Computed values

formula & symmetry & system & functional & remark & result & expt. \\
\hline
wurtzite BP & P63mc & - & LDA & without LO-TO splitting & top zone-centre optical mode 818 cm^-1 & BP (zinc blende, F-43m): highest zone-centre phonon 794 cm⁻¹ (300 K, Raman scattering) \\
NbTi3N4 & Cmmm & - & PBEsol & - & wavenumber of the lowest-lying optical phonon at the Brillouin zone centre (negative if imaginary) 162.3 cm^-1 & - \\
rock-salt PbTe & Fm-3m & - & PBEsol & - & atomic volume 33.4 Å^3/atom & volume 33.90 Å³/atom (diffraction) \\
MgHgS2 & #115 & cell parameters taken from CdHgS2 & HSEsol & - & calculated energy band gap 1.90 eV & - \\
ZnS & #194 & - & r²SCAN & - & relative energy vs. the sphalerite-type polymorph 339.8 meV atom⁻¹ & - \\
epsilon-ZrH2 & #139 & at p = 5 GPa & PET-OMAD-S (machine-learned potential) & - & elastic stiffness c44 33.09 GPa; Poisson's ratio (Hill) 0.409; longitudinal wave speed c_L in a polycrystal 5.766 km s⁻¹; polycrystalline transverse sound velocity 2.264 km s⁻¹; θ_D^el 372.5 K & - \\
cubic ReO3 & - & - & SevenNet-0 (machine-learned potential) & - & wavenumber of the lowest-lying optical phonon at the Brillouin zone centre (negative if imaginary) 117.8 cm^-1 & - \\
CaF2 & #225 & - & LDA & - & electron effective mass 0.54 mₑ & - \\